half-Heusler BiPdEr; OFR2; a-axis lattice constant: 6.586 Å [experimental value: a = 6.595 Å (300 K, powder X-ray diffraction)]
Mn2SrAs2 [P-3m1]; optB86b-vdW; a-axis lattice constant: 4.180 Å; unit cell dimension c: 7.207 Å [experimental value: a = 4.296, c = 7.3 Å (trigonal CaAl2Si2-type, 300 K, hexagonal setting, powder XRD Rietveld)]